DFT results

| compound | space group | case | measured | theory | remark | result |
|---|---|---|---|---|---|---|
| Li2TlGaTe4 | I-4, no. 82 | -1% [001] uniaxial strain | - | GGA-PBEsol | doubtful | mean high-frequency relative permittivity 8.888; directionally averaged long-wavelength refractive index 2.981 |
| MgCdF4 | I41md, no. 109 | - | - | r²SCAN+D4 | doubtful | directionally averaged hole effective mass (harmonic mean) 2.450 m0 |
| AgGaCl3Br | P1, no. 1 | -2% [100] uniaxial strain | - | HISS | - | lowest zone-center optical phonon frequency (negative if imaginary) 24.13 cm⁻¹ |
| CH2N4 | P1, no. 1 | - | - | HISS | - | theoretical lowest direct bandgap 7.409 eV |
| V4Nb | R-3m, no. 166 | pressurized to 12 GPa | - | BEEF-vdW | - | cell volume per atom 14 Å3/atom |
| NaO2Cl | C2/c, no. 15 | - | - | GGA-PBEsol | - | lowest zone-center optical phonon frequency (negative if imaginary) 66.37 cm⁻¹; mean high-frequency relative permittivity 2.682; directionally averaged long-wavelength refractive index 1.638 |
| SrPdAg4 | P-6m2, no. 187 | (10-10)-plane biaxial strain: -3% | - | r²SCAN | - | mean density of states in a window of roughly ±0.2 eV centred on EF 0.269 states/eV per atom; strain-induced change in total energy 17.20 meV per atom; average in-plane stress (σxx + σyy)/2 (tensile > 0) -4.356 GPa |
| Ruddlesden-Popper Ba2ZrO4 | I4/mmm | at 9 GPa | Ba2ZrO4 (I4/mmm) at ambient pressure: volume 17.16 Å³/atom (diffraction) | LDA | - | cell volume per atom 15 Å3/atom |
| SrAc2S2H4 | I4/mmm | - | - | GGA-PBEsol | - | conduction-band effective mass 0.76 m0 |
| VGeSi | I4mm | - | - | PET-OMAD-S (machine-learned potential) | - | formation energy per atom -0.4 eV atom⁻¹ |
| Al2PAs | Pmc21 | at 4 GPa | - | GLLB-SC | - | theoretical lowest direct bandgap 2.933 eV |
| Zn5S3Te2 | R3m, no. 160 | - | - | r²SCAN | - | cell volume per atom 23 Å3/atom |
| LiAg3I4 | I-42m, no. 121 | (001)-plane biaxial strain: +1% | - | GGA-PBEsol | without LO-TO splitting | ω_max(Γ) 274 cm⁻¹ |
| zinc-blende BeSe | F-43m | +1% biaxial strain in the (001) plane | unstrained BeSe (adamantine, F-43m): band gap 4.3 eV (300 K) | DSH+SOC | - | theoretical band gap 3.7 eV |
| SrCaNCl | P-3m1 | - | - | SG4 | - | lowest zone-center optical phonon frequency (negative if imaginary) 51.54 cm⁻¹; mean high-frequency relative permittivity 4.787; directionally averaged long-wavelength refractive index 2.188; ne − no -0.102 |
| GaSBr | Pmn21, no. 31 | - | - | r²SCAN+D3(BJ) | without LO-TO splitting | ω_max(Γ) 360 cm⁻¹ |
| Al4PBiSb2 | P-4m2, no. 115 | - | - | r²SCAN-L | - | theoretical band gap 0.8 eV |
| MgHgS2 | Pmc21, no. 26 | - | - | PET-OMat-S+D3(BJ) (machine-learned potential) | without LO-TO splitting | ω_max(Γ) 358 cm⁻¹ |
| Co3Ni | Pm-3m | at 6 GPa | - | MEAM (force field) | - | cell volume per atom 11 Å3/atom |
| Rb3BiF6 | R3, no. 146 | - | - | GGA-PBEsol | doubtful | directionally averaged hole effective mass (harmonic mean) 3.587 m0 |
| CdZn3Se3Te | Cm, no. 8 | -1.5% [001] uniaxial strain | - | HSE | - | theoretical lowest direct bandgap 1.348 eV; strain-induced change in total energy 1.088 meV per atom; σ (uniaxial, tension positive) -0.892 GPa |
| Mg2Cd2ZnSe5 | Imm2, no. 44 | - | - | r²SCAN | - | lowest zone-center optical phonon frequency (negative if imaginary) 36.53 cm⁻¹; directionally averaged lattice thermal conductivity κL at 300 K 5.964 W m⁻¹ K⁻¹; Tr(κL)/3 at 300 K with zero isotopic mass variance 6.147 W m⁻¹ K⁻¹ |
| CuZnBi | F-43m, no. 216 | - | - | optB88-vdW | - | theoretical band gap 0.0 eV |
| Bi2In2STe5 | R3m | - | - | r²SCAN+SOC | doubtful: it includes the strain energy of another functional's geometry | formation energy per atom -0.3 eV atom⁻¹ |
| Si4GeSn3 | Cmm2, no. 35 | (001)-plane biaxial strain: +4.5% | - | GGA-PBEsol | - | cell volume per atom 26 Å3/atom |
| TiCu2Ga | P63/mmc, no. 194 | - | - | r²SCAN | - | ρph(300 K) in the ab plane 38.79 μΩ·cm; phonon-limited resistivity along the c axis at 300 K 42.74 μΩ·cm; electron-phonon mass enhancement parameter λ 0.363; electron MFP at 300 K 4.724 nm |
| Pt4AgTiCu4 | Pmmm | at 5 GPa | - | GGA-PBEsol | - | cell volume per atom 13 Å3/atom |
| MgLi2SiTe4 | I-42m | - | - | mBJ | - | directionally averaged hole effective mass (harmonic mean) 1.128 m0 |
| CaY2SnO6 | R3, no. 146 | - | - | optB86b-vdW | doubtful: it includes the strain energy of another functional's geometry | formation energy per atom -3.1 eV atom⁻¹ |
| CaCo2SiP | Fmm2 | - | - | HSE | - | theoretical band gap 0.0 eV |
| NbWRuC3 | Amm2, no. 38 | - | - | GGA-PBEsol | - | lowest zone-center optical phonon frequency (negative if imaginary) 142.0 cm⁻¹; electron-phonon mass enhancement parameter λ 0.425; electron MFP at 300 K 5.362 nm |
| ZrTaMo2Ge2 | P4mm | - | - | optB86b-vdW | - | mean density of states in a window of roughly ±0.2 eV centred on EF 0.708 states/eV per atom |